[r2SCAN meta-GGA] LiCeBi2 (P4/nmm): formation energy = -0.8 eV atom⁻¹
[r2SCAN meta-GGA] Ti2FeNi (P4/mmm): formation energy = -0.3 eV atom⁻¹ [expt.: Ti2FeNi (alloy, Pm-3m): formation enthalpy -136.8 kJ/mol, or -0.3545 eV/atom (300 K, solution calorimetry in liquid Al)]
[r2SCAN meta-GGA] Mg2TiH6 (No. 71): formation energy = -0.3 eV atom⁻¹
[r2SCAN meta-GGA] TiTc2O6 (No. 12): formation energy = -2.2 eV atom⁻¹
[r2SCAN meta-GGA] Ca2ReTcO6 (No. 4): formation energy = -2.3 eV atom⁻¹
[r2SCAN meta-GGA] Sr2As2O3Se2 (No. 43): formation energy = -1.8 eV atom⁻¹
[r2SCAN meta-GGA] TaV2N3 (P-6m2): formation energy = -1.3 eV atom⁻¹
[r2SCAN meta-GGA] LiNiO2 (No. 13): formation energy = -1.6 eV atom⁻¹ [expt.: LiNiO2 (R-3m): formation enthalpy -593.2 kJ/mol (powder, 298 K, high-temperature oxide melt drop solution calorimetry)]
[r2SCAN meta-GGA] Mn2NiHg2 (I4/mmm): formation energy = 0.0 eV atom⁻¹
[DFT (PBE)] AgMnTeO6 (No. 5): formation energy = -1.0 eV atom⁻¹
[r2SCAN meta-GGA] Rb4Sr(O2)3 (No. 174): formation energy = -1.3 eV atom⁻¹
[HSE06 hybrid DFT] Cs2Be3S4 (No. 72): formation energy = -1.2 eV atom⁻¹